[DFT-LDA] Ni3Al4 (C2/m), -1% uniaxial strain along [001]: average volume per atom = 13 Å^3/atom
[r²SCAN] In4TeSeS2, sheet: hole conductivity effective mass (directional harmonic mean) = 0.258 m_0
[GGA-PBEsol] SnPtTe4, ultrathin sheet, biaxially strained in plane by +2.4%: CBM depth below vacuum = 4.9 eV
[GGA-PBE] Mn3NiCu2Al6 (P2/m), at 1.5 GPa: average volume per atom = 13 Å^3/atom
[GGA-PBEsol] ZrSSe, sheet, +1% biaxial strain in its plane: calculated direct gap Eg,dir = 1.218 eV
[GGA-PBE] Te-I: average volume per atom = 35 Å^3/atom [expt.: volume = 33.94 Å³/atom (diffraction)]
[MACE-MPA-0 (machine-learned potential)] Cd2In3AlO8 (R-3m): average volume per atom = 13 Å^3/atom
[GGA-PBEsol] In2AsP (P-4m2): cell parameter a = 4.230 Å, c-axis lattice parameter = 5.979 Å, D_calc = 5.209 g/cm³, average distance from each atom to its closest neighbor = 2.576 Å, distance from indium to the closest atom in its first coordination shell = 2.562 Å, longest In bond length in the first coordination shell = 2.618 Å